Computed values

Crystal	Symmetry	System	Method	Result	measured
Ca1 Fe2 I6	C2/m	-	hybrid DFT (HSE06)	orientationally averaged effective hole mass (harmonic average) 0.696 m_e; maximum local spin moment 3.680 μB	-
In2 Lu2 S1	R3̄m	-	vdW-DF2	formation enthalpy -0.8 eV per atom	-
Cu1 H6 Ir1 K2	P3̄m1	(0001) plane strained biaxially by +0.5%	PBEsol+SOC	calculated smallest valence-to-conduction band gap at the same k-point 1.717 eV	-
Pb2ZnSn3S6	C2/m	-	SevenNet-l3i5 (machine-learned potential)	lowest zone-centre optic mode frequency (negative when imaginary) -89.47 1/cm	-
Be2 Ge2 P3 Sb1	C2	-	PBEsol+D3(BJ)	orientationally averaged effective hole mass (harmonic average) 0.193 m_e	-
RhBiSe	P213	-	DFT (r2SCAN)	calculated bandgap energy 0.4 eV	-
LiYSn2	I4/mmm	-	PET-OMat-S (machine-learned potential)	volume per atom 24 Å^3/atom	-
Pt1 S2 Se2 Zr1	C2/m	-	r2SCAN+rVV10	lowest zone-centre optic mode frequency (negative when imaginary) -100.1 1/cm	-
Ge1 S2	P3₁21	-	hybrid DFT (HSE06)	volume per atom 24 Å^3/atom	Ge1 S2 (I-42d): volume 22.88 Å³/atom (diffraction)
Ca1 Ga2 Pd1 Pt1	I4̄m2	-	PET-OMat-S (machine-learned potential)	lowest zone-centre optic mode frequency (negative when imaginary) 96.07 1/cm	-
Ga1 In1 Te1	P3m1	+1% [0001] uniaxial strain	r2SCAN+SOC	mean density of states in a window of roughly ±0.2 eV centred on E_F 0.310 states/eV per atom; mean Fermi speed 8.354 10⁵ m/s; strain energy 0.316 meV atom⁻¹; uniaxial tensile stress (negative in compression) 0.304 GPa	-
chalcopyrite CdSiP₂	-	+1.5% strain along the [100] axis, no transverse cell relaxation	N12	strain energy 1.630 meV atom⁻¹; uniaxial tensile stress (negative in compression) 1.945 GPa	-